Computed values

r2SCAN meta-GGA run on CdSnSb2 [I-42d], -1.2% biaxial strain in the (100) plane finished: c lattice constant = 12.82 angstrom, ρ_calc = 5.695 g/cm³, average distance from each atom to its closest neighbor = 2.820 angstrom, shortest Cd–X distance (X in the first shell) = 2.818 angstrom, longest Cd–neighbour distance in the first coordination sphere = 2.818 angstrom, strain perpendicular to the (100) plane = 1.329 %
MACE-MPA-0 (machine-learned potential) run on GeSi3 [I-42d], -3% [100] uniaxial strain (remark: without LO-TO splitting) finished: maximum zone-center phonon frequency (no LO-TO splitting) = 411 1/cm [experiment: Si0.75Ge0.25 (diamond-type random alloy, Fd-3m): highest zone-centre phonon = 502 cm⁻¹ (film, 300 K, Raman scattering)]
r2SCAN meta-GGA run on Mg2AgGaTe4 [I-42m] (remark: without LO-TO splitting) finished: maximum zone-center phonon frequency (no LO-TO splitting) = 261 1/cm
GGA-PBEsol run on LiBa4AuC2O10 [I-42m] finished: E_f = -2.18 eV per atom
GGA-PBEsol run on LiRh2Ge [Fm-3m] finished: electronic DOS in a window of about ±0.2 eV centered on the Fermi energy = 0.255 states/eV per atom, average v_F = 8.466 10⁵ m/s, intraband plasma frequency ω_p (isotropic average) = 6.214 eV, orientation-averaged ρλ product = 10.97 10⁻¹⁶ Ω m²
GGA-PBEsol run on W3C2 [R-3c] finished: mean atomic volume = 11.6 Å³/atom
r2SCAN meta-GGA run on SrCaF4 [P4/mmm] finished: mean atomic volume = 14.8 Å³/atom
r2SCAN meta-GGA run on Ca3Al2S6 [R3] finished: ρ_calc = 2.218 g/cm³, average distance from each atom to its closest neighbor = 2.371 angstrom, lattice parameter a = 7.018 angstrom, c lattice constant = 19.30 angstrom, mean first-shell distance ⟨R⟩ for the S site = 2.377 angstrom